First-principles data

Formula  Symmetry  Case  experiment  Functional  Remark  Calculated E_gap [eV]
Sn₃S₂Se₄  P3m1  -  -  HSE  -  1.1
CdCu₂GeS₂Te₂  Fmm2  -  -  SCAN+rVV10  doubtful: the gap is so narrow that the bands may be crossed or inverted  0.1
Nb-Cu-Rh compound Nb₂CuRh  C2/m  -  -  GGA-PBEsol  -  0.0
strontium cadmium phosphide (SrCd₂P₂)  P3̄m1  -  band gap = 1.29 eV (a direct gap, at 298 K, by photoluminescence, on a powder)  HSE  -  1.4
InMgBr₂Cl  P4/mmm  -  -  HISS  -  3.7
orthorhombic nickel diselenide  -  -  -  LDA  -  0.0
YBO₂Se  Cmc2₁  -  band gap = 3.45 eV (optical)  r²SCAN  -  2.8
niobium diphosphide  C2/m  +3.6% uniaxial strain along [010]  -  GGA-PBEsol  -  0.0
CsKBr2  Fm-3m  on the lattice of RbKBr2  -  HSE  -  5.5
Al₂In₄NSbAs₄  Pm  +1.5% uniaxial strain along [100]  -  r²SCAN  -  0.0
Zr-Ti-Mn-Pd compound ZrTiMnPd  P4mm  -  -  HSE  -  0.0
NbK₂AsO₆  Fm3̄m  -  -  GGA-PBEsol  -  1.7
Ga2Al3Bi5  I-4m2  on the lattice of Ga2Al3Sb5  -  HISS  -  0.7
V-Cr compound V₄Cr  I4/m  -  -  HSE  -  0.0
Hf-Co-Al-In compound Hf₃Co₆Al₂In  Immm  -  -  PBEsol+DMFT  -  0.0
NbTi₃CN₃  P4/mmm  on the lattice of Ti3HfCN3  -  HSE  -  0.0
scandium aluminate  P2₁/m  +1.5% biaxial strain in the (100) plane  -  TASK  -  6.2
tantalum zirconium carbide (Ta₄Zr₂C₃)  P3m1  -  -  HSE12s+SOC  -  0.0
MoPt3  I4/mmm  -  -  HSE  -  0.0
PdSiS₃  C2/m  -2.25% uniaxial strain along [010], other dimensions held  -  Hartree-Fock  -  9.5
Hf4Ga2CN  P-3m1  -  -  r²SCAN  -  0.0
ordered Mg₀.₅Zn₀.₅S₀.₇₅Te₀.₂₅  Amm2  at 4 GPa  -  DD-r²SCANH  -  2.7
calcium nitride fluoride  I4₁/amd  -  -  GGA-PBEsol  -  1.8
MgSe  P42/mnm  -0.8% biaxial strain in the (100) plane  unstrained MgSe (zinc blende, F-43m): band gap = 4.05 eV (300 K)  evGW@r²SCAN  -  4.9